crystal  symmetry  system  method  result  measured
Sn5Ge3Pb4  P3m1, trigonal  -  PBEsol  volume 33.4 Å³ per atom  -
SnNF  F-43m  -  r2SCAN  bulk modulus 169 GPa  -
SnPdCdLi  F-43m, cubic  -  LDA  density of states within about 0.2 eV of the Fermi level 0.244 states/eV per atom; mean Fermi velocity 10.39 10⁵ m/s  -
sulphotsumoite (Bi3Te2S)  -  biaxial ε∥ = -2.4%, (0001) plane  PBE+D3(BJ)  lattice constant a 4.217 Å; lattice constant c 23.86 Å; density 8.262 g/cm³; mean distance to the nearest neighbour 2.973 Å; shortest distance from Bi to its first shell of neighbours 2.758 Å; longest distance from Bi to its first shell of neighbours 3.201 Å  unstrained Bi3Te2S (P-3m1): a = 4.316, c = 23.43 Å (X-ray diffraction); unstrained Bi3Te2S (sulphotsumoite, P-3m1): density = 8.13 g/cm³ (calculated from cell, X-ray)
Sn2CGe  Pmn2_1, orthorhombic  -  MACE-MPA-0 (machine-learned potential)  formation energy 0.49 eV per atom  -
CoBiSbTe4  -  sheet  PBE  formation energy -0.03 eV per atom  -
Na2Si2Se5  Cmcm, orthorhombic  biaxial ε∥ = -1.5%, (100) plane  HSE06@PBE  calculated band gap 3.44 eV  -
α-quartz SiO2  -  biaxial ε∥ = +1.6%, (0001) plane  HSE06  calculated band gap 7.90 eV  unstrained SiO2 (quartz, P3121): band gap = 9.0 eV (approximate)
Sn3TiS8  R-3m, rhombohedral  ε_[1-100] = +2%, uniaxial  PBEsol  calculated band gap 0.41 eV  -
Nb3TaN4  Pmm2, orthorhombic  -  PBEsol  lattice constant a 2.955 Å; lattice constant b 5.518 Å; lattice constant c 5.118 Å; density 10.26 g/cm³; mean distance to the nearest neighbour 2.189 Å; shortest distance from Nb to its first shell of neighbours 2.190 Å  -
beta-BeO  -  -  PBE  calculated band gap 7.29 eV  BeO (wurtzite, P63mc): band gap = 10.6 eV
HgSe  Cmcm, orthorhombic  -  rev-vdW-DF2  density of states within about 0.2 eV of the Fermi level 0.493 states/eV per atom; mean Fermi velocity 5.702 10⁵ m/s  -